Calculated properties

At the rev-vdW-DF2 level, 1T-PdSe2 [P-3m1] (-2% uniaxial strain along [0001]) (remark: without LO-TO splitting) shows a highest-frequency Γ mode without LO–TO splitting of 219 1/cm. In experiments on unstrained PdSe2 (orthorhombic puckered pentagonal layered, Pbca), the highest zone-centre phonon is 271.5 cm⁻¹ (300 K, Raman).
According to DFT (PBEsol), Nb$_9$Fe$_2$Ru [C2/m, No. 12] has a bulk elastic modulus of 210 GPa.
According to MACE-MPA-0 (machine-learned potential), VHf$_2$WC$_4$ [Pmmm, No. 47] has a lowest zone-centre optic mode frequency (negative when imaginary) of 51.03 1/cm.
According to r2SCAN meta-GGA, Ni$_4$Mn$_3$Cu [Fmm2, No. 42] has a ρ of 7.992 g cm⁻³, a mean nearest-neighbor separation of 2.471 Å, a length of lattice vector a of 5.227 Å, a unit-cell edge length b of 7.257 Å, a c lattice constant of 10.15 Å and a Cu–neighbour distance averaged over the 12 closest atoms of 2.576 Å.
According to DFT-LDA, In$_3$GaSe$_2$S$_2$ [Cm, No. 8] (remark: doubtful) has a m$_e$* of 0.22 mₑ.
According to rev-vdW-DF2, TiGe$_3$ [I4/mmm, No. 139] (remark: doubtful: it includes the strain energy of another functional's geometry) has an E$_f$ of 0.00 eV per atom.
According to DFT (PBEsol), TaZrN$_2$ [Pmc2$_1$, No. 26] has an E$_f$ of -1.13 eV per atom.
At the DFT (PBEsol) level, Ca$_2$LiO$_2$Br [R$\bar{3}$m, No. 166] (remark: without LO-TO splitting) shows a highest-frequency Γ mode without LO–TO splitting of 794 1/cm.
At the HSE12 level, IrPd [P$\bar{6}$m2, No. 187] shows a θ$_D$ from elastic constants of 234.5 K.
At the vdW-DF-cx level, Sc$_2$NaCuO$_4$ [R$\bar{3}$m, No. 166] (1 + 1 superlattice) shows an E$_f$ of -2.75 eV per atom.
At the DFT (PBEsol) level, SrCu$_2$ [Fd$\bar{3}$m, No. 227] shows an E$_f$ of 0.09 eV per atom.
According to mBEEF, mercuric telluride (HgTe) [C222, No. 21] has a near-Fermi-level density of states (DOS, window half-width ≈ 0.4 eV) of 0.083 states/eV per atom.